PBEsol predicts that NiAg in R$\bar{3}$m, rhombohedral (cell parameters taken from NiCu) has a magnetization M of 0.0 μ_B/atom.
PBE gives Zr$_{4}$Cr$_{4}$Si$_{5}$P$_{2}$ in I4/mmm, tetragonal a magnetization M of 0.0 μ_B/atom.
PBE predicts that Mn4N in Pm-3m (-1.2% biaxial strain in the (111) plane) (remark: doubtful) has a magnetization M of 0.3 μ_B/atom. When unstrained Mn4N (Pm-3m) is measured, the saturation moment per atom is 0.228 μB (powder, 77 K, Faraday balance).
PBE predicts that bcc elemental iron (+2% (001) biaxial strain, out-of-plane dimension fixed) has a magnetization M of 2.3 μ_B/atom. In experiments on unstrained Fe (bcc, Im-3m), the saturation moment per atom is 2.2 μB (0 K).
r²SCAN predicts that MnCoSiO4 in Pnma has a magnetization M of 0.0 μ_B/atom.
PBE gives Ti$_{3}$VO$_{6}$ in Pm, monoclinic (+2% strain applied along the [010] axis) a magnetization M of 0.0 μ_B/atom.
LAK predicts that T′-praseodymium cuprate in I4/mmm, tetragonal (at p = 10 GPa) has a magnetization M of 0.5 μ_B/atom.
RPBE gives cubic spinel lithium manganese(III,IV) oxide a magnetization M of 0.7 μ_B/atom.
r²SCAN predicts that CaCu5-type YNi$_{5}$ has a magnetization M of 0.3 μ_B/atom.
PBE+U gives Rb$_{3}$KMn$_{2}$O$_{6}$ in P6$_{3}$/mcm, hexagonal a magnetization M of 0.5 μ_B/atom.
PBE+U gives KNaMn4O9 in C2/m a magnetization M of 0.8 μ_B/atom.
LDA gives FeCoB in Fmmm a magnetization M of 0.9 μ_B/atom.